Formula & Symmetry & Method & Mean atomic volume [Å3/atom] & experiment \\
\hline
LaRu₃Si₂ & #191 & DFT-r2SCAN & 16.7 & LaRu3Si2 (P63/m): volume 16.55 Å³/atom (diffraction) \\
LaMoN₃ & #161 & DFT-r2SCAN & 13.1 & - \\
Nb2CuC & P63/mmc & DFT-r2SCAN & 14.0 & - \\
ZrNb₃ & #63 & DFT-r2SCAN & 19.1 & - \\
Ta2VB4C & R-3m & DFT-r2SCAN & 9.1 & - \\
Li₅Ti₃Ge₂B₅O₂₀ & #63 & DFT-r2SCAN & 8.3 & - \\
LiPH₂ & #113 & r²SCAN+rVV10 & 13.4 & - \\
MgRh₄Al₃ & #123 & DFT-r2SCAN & 13.5 & - \\
Ti₇Ru₄Cu₄ & #139 & DFT-PBE & 14.3 & - \\
monoclinic Nb₆C₅ & - & DFT-r2SCAN & 12.2 & volume 12.00 Å³/atom (diffraction) \\
Ca₂PdBN₂ & #123 & DFT-r2SCAN & 14.6 & - \\
ZrP₂O₆F₂ & #164 & r²SCAN+rVV10 & 13.4 & - \\